Q: What does HSE06@PBE give for Mo3WS4Te4 [#6] (+1.5% (001) biaxial strain)?
A: The theoretical band gap Eg is 0.96 eV.

Q: What does r²SCAN+D3(BJ) give for LaCuOSe [P4/nmm] (-1.5% biaxial strain in the (110) plane)?
A: The average volume per atom is 17.5 Å^3/atom.
When unstrained LaCuOSe (P4/nmm) is measured, the volume is 18.19 Å³/atom (diffraction).

Task: estimate the r²SCAN+D3(BJ)-ATM result for α-SnO [P4/nmm] (started as P4/nmm).
Answer: B0 43 GPa
In the lab, it shows a bulk modulus of 35 GPa (powder, energy-dispersive X-ray diffraction under pressure).

Q: What does GGA-PBEsol give for WC2 [P6222]?
A: The mass per unit volume is 13.21 g cm⁻³, the mean nearest-neighbor separation is 2.146 angstrom, the lattice parameter a is 4.071 angstrom, the c-axis lattice parameter is 5.461 angstrom and the average C-site bond length (14 nearest neighbors) is 2.405 angstrom.

Task: estimate the r²SCAN result for B2 AlRu (at the lattice parameters of RuSi).
Answer: mean density of states in a window of roughly ±0.2 eV centred on EF 0.685 states/eV per atom, ⟨vF⟩ 6.293 10⁵ m/s, Hill-averaged shear modulus GH 146.1 GPa, polycrystalline Young's modulus (Hill) 376.9 GPa, C11 453.8 GPa and C12 220.5 GPa
Experimentally, unstrained AlRu (Pm-3m) has a shear modulus of 106 GPa (polycrystal, experimental column of Table 8). Experimentally, unstrained AlRu (B2, Pm-3m) has a Young's modulus of 267 GPa.

Task: estimate the GFN1-xTB (tight binding) result for ordered Sn0.1Si0.4Ge0.5 [#8] (+4.5% [001] uniaxial strain, lateral dimensions fixed).
Answer: strain energy Es 18.56 meV/atom and uniaxial stress σ (positive in tension) 5.259 GPa

Task: estimate the LDA result for AlIn2Sb3 [#119] (remark: doubtful: it includes the strain energy of another functional's geometry).
Answer: E_f -0.10 eV/atom

Q: What does r²SCAN give for ordered W0.5Mo0.5O3 [#4] (+1.5% strain applied along the [010] axis)?
A: The theoretical band gap Eg is 1.55 eV.

Task: estimate the r²SCAN result for HfZrTi2O8 [P2] (+0.5% uniaxial strain along [010]).
Answer: average volume per atom 11.3 Å^3/atom

Task: estimate the GGA-PBEsol result for ordered PtGe0.5Si0.5 [#8].
Answer: mean density of states in a window of roughly ±0.4 eV centred on EF 0.246 states/eV per atom

Task: estimate the optB88-vdW+U result for MnTe [#36].
Answer: magnetic moment per atom 0.00 μB per atom

Q: What does r²SCAN give for CuCa2O3 [#71]?
A: The lattice parameter a is 3.255 angstrom, the length of lattice vector b is 3.791 angstrom, the c-axis lattice parameter is 12.15 angstrom, the mass per unit volume is 4.248 g cm⁻³, the mean nearest-neighbor separation is 2.053 angstrom and the shortest O–X distance (X in the first shell) is 1.896 angstrom.
Measurements on it find a = 3.259, b = 3.779, c = 12.239 Å (diffraction, on the paper's own axes) and a density of 4.21 g/cm³ (single crystal, X-ray density).

Task: estimate the PET-OMat-S+D3(BJ) (machine-learned potential) result for MgGeSb2 [#33] (-1% (001) biaxial strain).
Answer: strain energy Es 1.563 meV/atom and direction-averaged in-plane stress σip (positive for tension) -0.816 GPa

Task: estimate the GGA-PBE result for GaInPSb [#25] (remark: without LO-TO splitting).
Answer: top zone-centre optical mode 288 cm⁻¹

Q: What does GGA-PBEsol give for Si3GeSn2 [#8] (-2.25% strain applied along the [001] axis)?
A: The average volume per atom is 24.5 Å^3/atom.

Task: estimate the GGA-PBEsol result for Al3Zr4C6 [#194] (+1% strain applied along the [11-20] axis).
Answer: mean density of states in a window of roughly ±0.4 eV centred on EF 0.097 states/eV per atom, strain energy Es 1.388 meV/atom and uniaxial stress σ (positive in tension) 3.744 GPa